Calculated properties

[r²SCAN] MgCd2SSe2 (space group #164): computed band gap = 0.88 eV
[PBE] strontium chromium rhenium oxide (space group #225), (111) biaxial strain, ε = +3% (remark: doubtful): computed band gap = 0.00 eV; vs experiment: Sr2CrReO6 (Fm-3m): band gap 0.21 eV (film, optical absorption and electrical transport)
[HSE03] RbMg4ScAs4 (space group #10), (001) plane strained biaxially by +3%, remaining dimensions unchanged: computed band gap = 1.02 eV
[r²SCAN] GeZrO4 (space group R-3m): computed band gap = 2.17 eV
[r2SCAN0] dolomite-type BaB2TiO6 (space group R-3), +3% uniaxial strain along [0001]: computed band gap = 5.47 eV
[PBE0] ordered WS1.5Se0.5 (space group #8), (100) biaxial strain, ε = +1%: computed band gap = 1.98 eV
[LDA] HfZr3O8 (space group P-42m): computed band gap = 3.99 eV
[LDA] AlYO3 (space group #156): computed band gap = 3.07 eV